With DFT-PBEsol, we obtain for Co6IrGe4 (P3m1) a transverse elastic wave velocity in the polycrystal of 1.981 km/s and a θD from elastic constants of 287.5 K.
With DFT-r2SCAN, we obtain for Pt2Cu2Al (R-3m) a formation energy per atom of -0.15 eV per atom.
With MACE-MPA-0 (machine-learned potential), we obtain for PtAl2SnO6 (R3) a shear modulus (VRH average) of 28.17 GPa, an E_VRH of 79.85 GPa, a C11 of 276.1 GPa, a C12 of 160.1 GPa, a C13 of 94.40 GPa and a C33 of 226.8 GPa.
With DFT-PBEsol, we obtain for Sc2GeTe (P3m1) a formation energy per atom of -0.97 eV per atom.
With HSE12s, we obtain for ZrMnZn3Hg (R3m) (+2.4% strain along [0001], no Poisson relaxation) a magnetic moment of 0.59 μB per atom.
Calculations on SrCuMnGe2 (I-4m2) with MACE-MPA-0 (machine-learned potential) yield a C44 of 45.18 GPa, a ν_VRH of 0.245, a polycrystalline P-wave velocity of 4.298 km/s, a transverse elastic wave velocity in the polycrystal of 2.498 km/s and a θD from elastic constants of 306.1 K.
Calculations on Ta5W4Ru (P4/mmm) with DFT-HSE06 yield a formation energy per atom of -0.23 eV per atom.
With PET-OMat-S+D3(BJ) (machine-learned potential), we obtain for C8H6F3NO (P-1) (at 3 GPa) (remark: without LO-TO splitting) a highest optical phonon frequency at Γ of 3332 cm⁻¹.
Calculations on LaSrO2Br (I4mm) with RS-DDH yield a calculated smallest direct gap of 5.243 eV.
Calculations on Cd3Pb5O8 (Cm) with DFT-HSE06 yield an average nearest-neighbor distance at the 6-coordinate Cd site of 2.601 Å.
Calculations on CoNi2Zn (P4/mmm) with MS-B86bl (remark: doubtful: it relaxed to a cell whose proportions differ from the given one's by over 8%) yield a density of states within about 0.2 eV of the Fermi energy of 0.791 states/eV per atom, an avg. Fermi velocity vF of 2.783 10⁵ m/s, a near-EF spin polarization of -66.77 % and a largest local spin magnetic moment μ_spin of 1.970 μB.
Calculations on CsErCdTe3 (Cmcm) (-0.75% uniaxial strain along [001]) with DFT-HSE06 yield a largest local spin magnetic moment μ_spin of 3.004 μB.
With PET-OMAD-S (machine-learned potential), we obtain for Ta2NbW5 (Cmmm) a transverse elastic wave velocity in the polycrystal of 2.168 km/s and a θD from elastic constants of 286.1 K.
With SOGGA11, we obtain for CH3Br (P21/c) (remark: doubtful: it includes the strain energy of another functional's geometry) a formation energy per atom of -0.06 eV per atom.
Calculations on HfTiO4 (Cmmm) with DFT-HSE06 yield a K0 of 240 GPa. In the lab, HfTiO4 (columbite-type (alpha-PbO2), disordered cations, Pbcn) shows a bulk modulus of 147 GPa (ceramic, 300 K, high-pressure x-ray diffraction).
Calculations on ZrCr4Co (P4/mmm) with r2SCAN+rVV10 (remark: doubtful: the run may have ended in a false, metastable or unconverged electronic or spin state) yield an average volume per atom of 14.4 Å^3/atom.
Calculations on Ca3MgZn2N2Sb2 (Pm) with DFT-PBEsol yield a density of states within about 0.2 eV of the Fermi energy of 0.094 states/eV per atom.
Calculations on MgPtGa (P-6m2) with DFT (LDA) yield a density of states within about 0.2 eV of the Fermi energy of 0.316 states/eV per atom, an avg. Fermi velocity vF of 7.658 10⁵ m/s and an energy difference ΔE with respect to the I4mm phase of -27.35 meV/atom.
With TASK, we obtain for TiCu2Ga5 (I4/mmm) a density of states within about 0.2 eV of the Fermi energy of 0.239 states/eV per atom.
With MACE-MPA-0 (machine-learned potential), we obtain for Sc3Ti5N8 (R-3m) a minimum optical phonon frequency ω_min at the Γ point (imaginary modes negative) of 137.4 cm⁻¹.
Calculations on HfTiMo2Si4 (Pmm2) (at 6 GPa) with PET-OMat-S (machine-learned potential) yield an average volume per atom of 15.0 Å^3/atom.
Calculations on Cd2Mn2SSe3 (P1) (+2.4% uniaxial strain along [001]) with DFT-PBEsol yield a magnetic moment of 0.00 μB per atom.
Calculations on CsGdTe2 (P63/mmc) with DFT-HSE06 yield a magnetic moment of 1.75 μB per atom.
With GW (G0W0 from HSE06), we obtain for PbSi4O9 (C2) a calculated band-gap energy of 5.65 eV.